As measured, Co1 Fe1 Mn1 Si1 (F-43m) has a saturation moment per atom of 0.8825 μB (single crystal, 50 K, magnetometry). We ran PBEsol on Co1 Fe1 Mn1 Si1 [#216] and found that its net magnetic moment μ is 1.0 μB/atom. We ran r2SCAN+D4 on CdHg2Zn2Se5 [R3m] and found that its formation energy from the elements is -0.6 eV per atom. When epsilon-FeSi [#198] is calculated with MACE-MPA-0 (machine-learned potential), the average volume per atom is 11 Å³ per atom. We ran rVV10 on C2H2O4 [P21/c] and found that its lowest zone-center optical phonon frequency (negative if imaginary) is 69.38 cm-1. When Pd2 V3 [#139] is calculated with HSE06, the D(E) averaged from about 0.4 eV below to about 0.4 eV above E<sub>F</sub> is 0.591 states/eV per atom. When Ge1 Ru1 Si1 [#189] is calculated with PET-OMat-S (machine-learned potential), the formation energy from the elements is 0.0 eV per atom. We ran HSE06 on Ag1 Mo6 Pt1 [#200] and found that its computed electronic band gap is 0.0 eV. We ran r2SCAN on In4Ga3Sb7 [R3m] (remark: without LO-TO splitting) and found that its maximum zone-center phonon frequency (no LO-TO splitting) is 211 cm-1. When Ca1 O2 S2 Sr3 [#65] is calculated with MS-PBEl (remark: doubtful: the cell and its end members may not have kept one structure), the mixing energy relative to Sr<sub>3</sub>CaO<sub>4</sub> and Sr<sub>3</sub>CaS<sub>4</sub> in the Cmmm structure is 257.6 meV atom⁻¹. We ran PBEsol on Ba3 Lu2 Se6 [#139] and found that its average volume per atom is 32 Å³ per atom. When ordered KSe<sub>0.5</sub>S<sub>0.5</sub> [#186] ((0001) biaxial strain, ε<sub>∥</sub> = +4.5%, ε<sub>⊥</sub> = 0) is calculated with HSE06, the computed minimum direct energy gap is 2.182 eV. When Cr3 Ta4 [#191] is calculated with r2SCAN, the average volume per atom is 15 Å³ per atom. In the lab, unstrained O2 Sn1 (P42/mnm) shows a volume of 11.97 Å³/atom (diffraction). We ran HSE06 on O2 Sn1 [#61] (+1.5% equibiaxial strain in (001)) and found that its average volume per atom is 11 Å³ per atom. When Hf2As3S [P4mm] is calculated with HSE06, the computed electronic band gap is 0.0 eV. We ran HSE06 on Al4BP5 [R3m] and found that its computed electronic band gap is 1.9 eV. We ran r2SCAN on Al1 Ga2 Y6 Zn3 [#71] (uniaxially strained by +2.4% along [001]) and found that its largest Zn–ligand distance in the first coordination shell is 3.677 Å and its ⟨ε<sub>⊥</sub>⟩ is -0.489 %. When Br3 F1 K2 V1 [#71] is calculated with PET-OMat-S (machine-learned potential) (remark: not the ground state), the lowest zone-center optical phonon frequency (negative if imaginary) is 48.11 cm-1. We ran PBEsol on Al1 As2 B4 P3 [#160] and found that its formation energy from the elements is -0.2 eV per atom. We ran PBEsol on TiPtCuIn [F-43m] and found that its average volume per atom is 16 Å³ per atom. In the lab, BN (hexagonal (layered), P63/mmc) shows a smallest direct gap of 6.42 eV (film, 300 K, photocurrent excitation spectroscopy). We ran LDA (VWN) on h-BN [#194] (+2.4% equibiaxial strain in (0001)) and found that its computed minimum direct energy gap is 4.236 eV. We ran r2SCAN+rVV10 on Ba4 Ge1 O8 Si1 [#31] (remark: doubtful: the cell and its end members may not have kept one structure) and found that its mixing energy relative to Ba<sub>2</sub>SiO<sub>4</sub> and Ba<sub>2</sub>GeO<sub>4</sub> in the Pnma structure is 3.021 meV atom⁻¹. We ran r2SCAN+SOC on Ac1 Na2 S4 Y1 [#10] and found that its computed minimum direct energy gap is 2.867 eV. When Ga1 O4 Ta1 [#65] (uniaxially strained by +3% along [010]) is calculated with PBEsol, the E(ε) − E(0) is 5.928 meV atom⁻¹ and the uniaxial stress σ (positive in tension) is 5.790 GPa. When In1 Sn1 [#59] is calculated with PET-MAD-S 1.6 (machine-learned potential), the average volume per atom is 26 Å³ per atom. We ran MACE-MPA-0 (machine-learned potential) on Cr2 Mo1 V3 W2 [#107] and found that its formation energy from the elements is -0.1 eV per atom. When Al1 Cu1 Pt1 [#40] is calculated with r2SCAN, the bulk resistivity at room temperature is 10 uOhm cm. When ordered CdS<sub>0.8</sub>Se<sub>0.2</sub> [#160] (pressurized to 8 GPa) is calculated with r2SCAN, the average volume per atom is 23 Å³ per atom. Experiment gives unstrained Ba2LaNbO6 (C2/m) a volume of 15.61 Å³/atom (300 K, diffraction). We ran PBEsol on Ba2LaNbO6 [C2/m] (+1% uniaxial strain along [010]) and found that its average volume per atom is 16 Å³ per atom. When Au1 Mg1 Pt1 Sc1 [#216] is calculated with r2SCAN, the formation energy from the elements is -1.0 eV per atom. We ran PBEsol on Bi1 F6 Ga1 [#148] (remark: without LO-TO splitting) and found that its maximum zone-center phonon frequency (no LO-TO splitting) is 573 cm-1. We ran HSE06 on ordered MnSe<sub>0.125</sub>Te<sub>0.875</sub> [#156] (remark: not the ground state) and found that its maximum local spin moment is 4.710 μB. When Cd1 Cu3 O4 [#160] is calculated with PET-OMat-S (machine-learned potential), the G<sub>VRH</sub> is 15.97 GPa, the modulus of elasticity (Hill average) is 45.82 GPa, the stiffness matrix element C11 is 150.6 GPa, the stiffness matrix element C12 is 104.5 GPa, the stiffness matrix element C13 is 89.57 GPa and the stiffness matrix element C33 is 185.7 GPa.